* Ag₂La₂Si₃O₁₀ (I4/mmm, no. 139): DFT-PBE directional harmonic mean hole mass ⟨1/mh*⟩⁻¹ 1.957 m_0
* ordered Hf₀.₅Zr₀.₅O₂ (Pc, no. 7), +2.4% [010] uniaxial strain: SCAN directional harmonic mean hole mass ⟨1/mh*⟩⁻¹ 2.215 m_0
* lead(II) selenide (Cmcm, no. 63): rev-vdW-DF2 average volume per atom 29 Å3/atom [measured: PbSe (Fm-3m): volume = 28.67 Å³/atom (298 K, diffraction)]
* SrAu₂ (P6/mmm, no. 191): PET-OMAD-S (machine-learned potential) compression modulus 57 GPa
* ordered Mg₀.₅Zn₀.₅O (R3m, no. 160), P = 8 GPa: rigid-ion Morse (force field) average volume per atom 11 Å3/atom
* LaAuO₂ (R3̄m, no. 166): DFT-PBEsol lowest zone-center optical phonon frequency (negative if imaginary) 81.30 cm-1
* WNbS₂Se₂ (P3m1, no. 156): DFT (r2SCAN) density of states within about 0.2 eV of the Fermi energy 0.453 states/eV per atom
* EuZn₂CSe (P3m1, no. 156), (0001) plane strained biaxially by -2%: DFT-PBE magnetization M 1.4 μB/atom
* KTe2O6 (Fd-3m): DFT (r2SCAN) formation energy from the elements -1.2 eV per atom
* ScLuAl2O6 (P-3m1): DFT-PBEsol (remark: without LO-TO splitting) ω_max(Γ) 802 cm-1
* InGaNBi (P3m1, no. 156): DFT-PBE (remark: doubtful: it includes the strain energy of another functional's geometry) formation energy from the elements 0.2 eV per atom
* h-ScN (P63/mmc): B3LYP calculated lowest direct band-gap energy E_dir 2.695 eV [measured: ScN (rock-salt, Fm-3m): smallest direct gap = 2.1 eV]
* tetragonal lanthanum orthovanadate, (100) plane strained biaxially by +2%: DFT (LDA) strain energy per atom 10.89 meV per atom, half-trace of the in-plane stress tensor (compression negative) 5.697 GPa
* ScTaC2 (R-3m), +1.6% biaxial strain in the (0001) plane: DFT-PBEsol a-axis lattice constant 3.221 Å, c-axis length 15.62 Å, volumetric mass density 8.873 g/cc, average nearest-neighbor distance ⟨dNN⟩ 2.248 Å, distance from tantalum to the closest atom in its first coordination shell 2.226 Å, longest Ta–X distance (X = first-shell neighbor) 2.226 Å
* CaFeOS (Cmc2₁, no. 36): DFT-PBE largest local spin magnetic moment μ_spin 3.012 μB
* ordered PdGe₀.₅Si₀.₅ (Pmn2₁, no. 31), (100) plane strained biaxially by +2%: DFT-PBEsol longest Si–X distance (X = first-shell neighbor) 2.854 Å, lattice strain perpendicular to the (100) planes -3.337 %
* Sc₃Al₂InN₆ (P1, no. 1), ordered variant in P1: DFT-PBEsol formation energy from the elements -1.4 eV per atom
* YScInN₃ (I4mm, no. 107), (100) plane strained biaxially by -1%: PET-OMAD-S (machine-learned potential) strain energy per atom 3.043 meV per atom, half-trace of the in-plane stress tensor (compression negative) -3.800 GPa
* wurtzite GaAs (P63mc), -2.25% uniaxial strain along [11-20], other dimensions held: bond-order (force field) strain energy per atom 4.858 meV per atom, σ (uniaxial, tension positive) -3.083 GPa
* SbVS₄ (P6̄m2, no. 187), collinear AFM, moments changing sign from one (0001) plane to the next: DFT (LDA) density of states within about 0.4 eV of the Fermi energy 0.603 states/eV per atom, largest local spin magnetic moment μ_spin 0.391 μB
* silver(I) iodide (Fm3̄m, no. 225): revPBE+D3(BJ) average volume per atom 27 Å3/atom [measured: AgI (P6mm): volume = 34.45 Å³/atom (diffraction)]
* InS, sheet, on the lattice of InSe: DFT-PBEsol lowest zone-center optical phonon frequency (negative if imaginary) 42.09 cm-1
* WSiO₄ (F4̄3m, no. 216): DFT (LDA) density of states within about 0.2 eV of the Fermi energy 0.805 states/eV per atom
* TiMn₂ Laves phase, (0001) plane strained biaxially by -2%: DFT-PBE lattice strain perpendicular to the (0001) planes 2.008 %